Calculated properties

Task: estimate the PBEsol+SOC result for a (0001) thin film of Hg₃Eu (about 8 Å thick) (remark: not the ground state).
Answer: work function 3.81 eV

Q: What does LDA give for 9R perovskite barium metasilicate?
A: The formation energy is -3.37 eV/atom.
Experimentally, BaSiO3 (P212121) has a formation enthalpy of -1623.6 kJ/mol (298 K).

Task: estimate the HSE06+D3(BJ) result for a neutral scandium-on-antimony antisite (site 2 of 5) in ScSb₅Se₃Te₆ [P1, no. 1] (30-atom cell).
Answer: theoretical widest gap near the Fermi level 1.103 eV and theoretical gap between filled and empty levels 1.103 eV

Q: What does GW (G0W0 from r2SCAN) give for substitutional cadmium on the tin site in ilmenite-type zinc tin trioxide (12.5% Cd)?
A: The theoretical widest gap near the Fermi level is 1.589 eV and the theoretical gap between filled and empty levels is 1.356 eV.
When undoped ZnSnO3 (R-3) is measured, the band gap is 3.7 eV (powder, optical absorption).

Q: What does r²SCAN give for Sb substituting for Fe in BaLa2FeS5 [I4/mcm] (1 in 4)?
A: The substitution energy is 2.75 eV.

Task: estimate the LDA result for the (110) face of La₂MgO₄ [Cmce, no. 64] (12.5 Å film).
Answer: theoretical band gap 3.22 eV

Q: What does HSE06 give for caesium tetraiodomercurate [P2₁, no. 4]?
A: The theoretical widest gap near the Fermi level is 2.958 eV and the theoretical gap between filled and empty levels is 2.958 eV.

Q: What does rev-vdW-DF2 give for CaMgTe₂Mo₂O₁₂ [P4̄, no. 81]?
A: The electron effective mass is 1.63 m_e.